Calculated properties

Task: estimate the GFN1-xTB (tight binding) result for wurtzite InAs (space group P6_3mc, #186).
Answer: mean atomic volume 28.1 Å^3/atom
In experiments on InAs (F-43m), the volume is 27.79 Å³/atom (diffraction).

Q: What does r2SCAN+D3(BJ)-ATM give for monoclinic NbCl5 (niobium chloride) (space group P2_1/c, #14)?
A: The mean atomic volume is 29.6 Å^3/atom.
Measurements on it find a volume of 26.72 Å³/atom (diffraction).